First-principles data

Si3GeO8 (Pmmm); evGW@r2SCAN; calculated lowest direct bandgap 7.831 eV
h-BN (P6_3/mmc), [0001]–[1-100] shear strain: +4.5%; rev-vdW-DF2; calculated lowest direct bandgap 4.402 eV [measured: BN (hexagonal (layered), P63/mmc): smallest direct gap = 6.42 eV (film, 300 K, photocurrent excitation spectroscopy)]
RbIF2 (P6_3/mmc), in the CsIF2 lattice; DD-r2SCANH+SOC; calculated lowest direct bandgap 6.128 eV
AgPO3 (C2/m); GW (G0W0@HSE06); calculated lowest direct bandgap 2.831 eV